DFT results

Formula	Symmetry	Case	Theory	Remark	Result	observed
O4RuZr	Cmmm	Bi_Ru, 1/4 substitution	PBE	-	cell parameter a 6.818 Å; unit cell dimension b 6.826 Å; cell parameter along the c axis 3.252 Å; mean dopant–neighbour distance over the 6 closest atoms 2.241 Å; relative change in volume per atom 5.045 %	-
CoFe3Ni2	P4/mmm	Ru_Fe (next to 4 Fe and 8 Ni), 16.7% Ru-doped, under +1% (001) epitaxial strain	PBE	-	cell parameter a 2.542 Å; cell parameter along the c axis 10.71 Å; mean dopant–neighbour distance over the 12 closest atoms 2.562 Å; relative change in volume per atom 1.307 %	-
ordered In0.75Ga0.25P	Amm2	Cd_In (site 2 of 2), 1/12 substitution	PBEsol	-	cell parameter a 4.055 Å; unit cell dimension b 8.165 Å; cell parameter along the c axis 11.57 Å; mean dopant–neighbour distance over the 4 closest atoms 2.500 Å; relative change in volume per atom -0.296 %	-
Ge2MoSi2Ta	C2/m	-	PBEsol	-	cell parameter a 8.786 Å; unit cell dimension b 3.280 Å; cell parameter along the c axis 6.568 Å; crystallographic density D_x 9.045 g/cc; mean nearest-neighbour (NN) spacing 2.680 Å; β angle of the conventional unit cell 111.9 degrees	-
As3Ga5InP3	Pm	Sn_P (site 2 of 3), 1/6 substitution	PBEsol	-	cell parameter a 5.642 Å; unit cell dimension b 4.015 Å; cell parameter along the c axis 12.10 Å; mean dopant–neighbour distance over the 4 closest atoms 2.573 Å; relative change in volume per atom 3.072 %	-
ordered MgS0.5Se0.5	I-4m2	P_S, 1/8 substitution	PBE	-	cell parameter a 8.215 Å; cell parameter along the c axis 11.89 Å; mean dopant–neighbour distance over the 4 closest atoms 2.555 Å; relative change in volume per atom 0.631 %	-
gamma′-AlCu3	-	-	r²SCAN	-	cell parameter a 4.193 Å; unit cell dimension b 5.109 Å; cell parameter along the c axis 4.502 Å; crystallographic density D_x 7.495 g/cc; mean nearest-neighbour (NN) spacing 2.549 Å; minimum distance between any two atoms 2.544 Å	-
HfTa2C3	P-3m1	Mn substituting for Ta, 1 in 8	PBE	-	cell parameter a 3.193 Å; cell parameter along the c axis 7.776 Å; mean dopant–neighbour distance over the 6 closest atoms 2.229 Å; relative change in volume per atom -1.509 %	-
ReSiTi	P-62m	-	r²SCAN	-	cell parameter a 6.776 Å; cell parameter along the c axis 3.229 Å	a = 6.787, c = 3.223 Å
Pd3PtSi4Zr4	Pm	-	PBE	-	cell parameter a 6.652 Å; unit cell dimension b 3.915 Å; cell parameter along the c axis 7.642 Å; crystallographic density D_x 8.274 g/cc; mean nearest-neighbour (NN) spacing 2.587 Å; β angle of the conventional unit cell 90.13 degrees	-
KSrCO3F	P-6m2	-	PBEsol	-	cell parameter a 5.230 Å; cell parameter along the c axis 4.686 Å	a = 5.26, c = 4.696 Å (293 K, diffraction)
ordered YSc0.5Al0.5N2	R3m	Ti_Y (site 4 of 4), Ti doping level: 25%	PBE	-	cell parameter a 3.204 Å; cell parameter along the c axis 62.74 Å; mean dopant–neighbour distance over the 6 closest atoms 2.188 Å; relative change in volume per atom -5.970 %	-
ordered Sc0.6In0.2Al0.2N	Cm	Ti_Sc (site 1 of 3), 1/9 substitution	r²SCAN	-	cell parameter a 9.896 Å; unit cell dimension b 4.467 Å; cell parameter along the c axis 6.995 Å; mean dopant–neighbour distance over the 6 closest atoms 2.171 Å; relative change in volume per atom -1.194 %	-
Ti2Pt2GeSi	Pmn21	-	r²SCAN	-	cell parameter a 3.836 Å; unit cell dimension b 6.398 Å; cell parameter along the c axis 7.429 Å	-
α-elemental iron	-	Mo_Fe, 1/32 substitution	r²SCAN	doubtful	cell parameter a 2.865 Å; mean dopant–neighbour distance over the 8 closest atoms 2.515 Å; relative change in volume per atom 0.135 %	-
SbGaSe2Te	R3m	-	PBE+D3(BJ)	-	cell parameter a 3.934 Å; cell parameter along the c axis 28.16 Å; crystallographic density D_x 6.296 g/cc; mean nearest-neighbour (NN) spacing 2.760 Å; mean interlayer spacing ⟨d⟩ 9.387 Å	-
Cu2O	Cmme	under +2.4% of biaxial strain in the (110) plane	PBE	-	cell parameter a 5.836 Å; unit cell dimension b 6.239 Å; cell parameter along the c axis 4.412 Å	-
ordered Cd0.4Zn0.6O	I-4m2	In_Zn (site 2 of 2), In doping level: 6.67%	PBEsol	-	cell parameter a 3.352 Å; cell parameter along the c axis 24.11 Å; mean dopant–neighbour distance over the 4 closest atoms 2.070 Å; relative change in volume per atom 1.441 %	-
Al3AsPSb	Cm	Ge_Sb, 1/6 substitution	PBEsol	-	cell parameter a 13.51 Å; unit cell dimension b 3.992 Å; cell parameter along the c axis 5.807 Å; mean dopant–neighbour distance over the 4 closest atoms 2.481 Å; relative change in volume per atom -1.264 %	-
Ba2CaMoO6	I4/m	La_Ba, 1/6 substitution	r²SCAN	-	cell parameter a 5.902 Å; cell parameter along the c axis 8.395 Å; mean dopant–neighbour distance over the 12 closest atoms 2.910 Å; relative change in volume per atom -0.927 %	-
ordered Si0.625Ge0.375	P-43m	In_Si (next to 4 Si), In doping level: 10%	r²SCAN	-	cell parameter a 5.592 Å; mean dopant–neighbour distance over the 4 closest atoms 2.509 Å; relative change in volume per atom 4.169 %	-
AsCuN2	I-42d	Si_As, 1/8 substitution	LDA	-	cell parameter a 4.503 Å; cell parameter along the c axis 8.415 Å; mean dopant–neighbour distance over the 4 closest atoms 1.744 Å; relative change in volume per atom -1.409 %	-
Ge4S2SeTe	-	sheet	PBEsol	-	cell parameter a 3.910 Å; unit cell dimension b 8.221 Å; height difference Δz between the highest and lowest atoms 2.768 Å	-
O7ScSi2Y	C2	Sb_Si, 1/6 substitution	r²SCAN	-	cell parameter a 6.769 Å; unit cell dimension b 8.769 Å; cell parameter along the c axis 4.756 Å; mean dopant–neighbour distance over the 4 closest atoms 1.947 Å; relative change in volume per atom 2.900 %	-